DFT results

HSE gives Mg8TeS3Se4 (space group R-3m) (remark: doubtful: it includes the strain energy of another functional's geometry) an energy of mixing from Mg2SSe and Mg2TeSe in the R-3m structure of 31.02 meV/atom.
PBE+D3(BJ) predicts that a free-standing 2D crystal of ZrSnS$_{2}$Se$_{2}$ (space group Pm) (3 layers) has a mean distance to the nearest neighbour of 2.580 Å, a height between the outermost atoms of 15.05 Å and a mean spacing of the layers of 5.965 Å.
revPBE+D3(BJ) gives diantimony tritelluride (space group Pnma) a volume of 31.2 Å³ per atom. Experimentally, Sb2Te3 (R-3m) has a volume of 31.97 Å³/atom (302 K, diffraction).
GGA-PBEsol gives a substitutional arsenic impurity at the tellurium site (AsTe) in a sheet of ordered InTe$_{0.5}$Se$_{0.5}$ (1 in 9) (remark: doubtful) a work function of 5.32 eV.
MACE-MPA-0+D3(BJ) (machine-learned potential) predicts that ordered Hf$_{0.25}$Zr$_{0.25}$Ti$_{0.5}$O$_{2}$ (space group Pm) has a shear modulus (Hill average) of 23.78 GPa, a Young's modulus (Hill average) of 60.80 GPa and an energy of mixing from ZrTiO4 and HfTiO4 in the Pmc21 structure of -0.772 meV/atom.
r²SCAN+rVV10 predicts that PdCuGe$_{4}$ (space group R-3m) has a volume of 17.3 Å³ per atom.
PBE0+D3(BJ) predicts that a free-standing 2D crystal of TlGa$_{3}$Ge$_{4}$Te$_{4}$ (space group Cm) (1 layer) (remark: doubtful) has an ionization potential of 5.60 eV.
GGA-PBEsol predicts that a (100) slab of TiGeSb (space group P4/nmm) (3.7 Å film) has a surface energy of 1.29 J/m².
GGA-PBEsol predicts that a (100) slab of Ga$_{3}$PAs$_{2}$ (space group I-4m2) (7.9 Å film) has a mean distance to the nearest neighbour of 2.387 Å, a distance between the film's outermost nuclei of 6.513 Å and a shortest distance between two atoms of 2.325 Å.
GGA-PBEsol predicts that the (110) surface of Sn2S3Se (space group Imm2) (5.2 Å film) has an electron affinity of 4.68 eV.
MACE-MPA-0 (machine-learned potential) predicts that ordered CdGe$_{0.5}$Si$_{0.5}$O$_{3}$ (space group P2$_{1}$/c) has a bulk modulus of 199 GPa.
PBE0 predicts that HfZr3O8 (space group I-42m) has a theoretical band gap of 6.57 eV.